* trigonal barium silicide, external pressure of 0.5 GPa: PET-OMAD-S (machine-learned potential) Voigt–Reuss–Hill shear modulus 34.36 GPa, Young's modulus (Voigt–Reuss–Hill average) 85.01 GPa, elastic constant C11 109.1 GPa, elastic constant C12 37.23 GPa, elastic constant C13 35.02 GPa, elastic constant C33 66.66 GPa
* YLuNb₂O₈ (space group I4̄): hybrid DFT (HSE06) mass density 6.585 g/cm^3, average nearest-neighbor distance 1.939 angstrom, unit cell dimension a 5.165 angstrom, lattice constant c 10.92 angstrom, average distance d_avg from Y to the 8 nearest atoms 2.349 angstrom, average distance d_avg from Lu to the 8 nearest atoms 2.333 angstrom
* Pb₃Sn₂S₃Se₂ (space group R3m): SevenNet-0 (machine-learned potential) average volume per atom 27.4 Å³/atom
* ZnGa₂ZrN₄ (space group I4̄): DFT (r2SCAN) (remark: without LO-TO splitting) maximum zone-center phonon frequency (no LO-TO splitting) 702 1/cm
* MgCd₅S₄TeSe (space group Cm): hybrid DFT (HSE06) computed Eg 1.56 eV
* Zn2GeTe4 (space group I-42m), +1.5% uniaxial strain along [100], other dimensions held: DFT-PBEsol (remark: without LO-TO splitting) maximum zone-center phonon frequency (no LO-TO splitting) 219 1/cm
* Ca₂RhCuGa (space group Imm2): DFT (r2SCAN) E_form -0.49 eV/atom
* HP3-silicon(IV) sulfide: DFT-PBEsol (remark: without LO-TO splitting) maximum zone-center phonon frequency (no LO-TO splitting) 541 1/cm [measured: SiS2 (bulk chain structure of edge-sharing tetrahedra, Ibam): highest zone-centre phonon 630 cm⁻¹ (Raman)]
* Hf₃TaP (space group Pm3̄m): MACE-MPA-0 (machine-learned potential) longitudinal wave speed cL in a polycrystal 4.007 km s⁻¹, speed of sound (shear waves, polycrystal) 1.651 km s⁻¹, θD from elastic constants 200.5 K
* Na₂YBiTe₄ (space group P2/m), +2% biaxial strain parallel to (100): DFT-PBEsol low-frequency dielectric constant 25.1
* PbTiSe3 (space group P-1): DFT (r2SCAN) density of states within about 0.4 eV of the Fermi energy 0.273 states/eV per atom, maximum phonon frequency at Γ (simulation cell) 331.4 1/cm
* Ba₂RhPd (space group R3m), uniaxial strain ∥ [11̄00]: +1.5%: DFT (r2SCAN) (remark: without LO-TO splitting) maximum zone-center phonon frequency (no LO-TO splitting) 205 1/cm
* Li2InGaSeTe3 (space group P1), at 6 GPa: hybrid DFT (HSE06) lowest Γ-point phonon frequency excluding acoustic modes (imaginary reported as negative) 44.56 1/cm
* Sr3PdAs4 (space group Immm), -1.2% biaxial strain in the (001) plane: DFT-PBEsol density of states within about 0.2 eV of the Fermi energy 0.307 states/eV per atom, E_strained − E_unstrained 2.170 meV atom⁻¹, average in-plane stress (tensile positive) -1.084 GPa
* Sc3CoNi2 (space group P4/mmm): DFT (r2SCAN) density of states within about 0.2 eV of the Fermi energy 0.484 states/eV per atom, spin polarization near EF 15.69 %, largest local spin magnetic moment μ_spin 1.298 μB
* Li₂BaBiP (space group I4mm): DFT (r2SCAN) average volume per atom 24.4 Å³/atom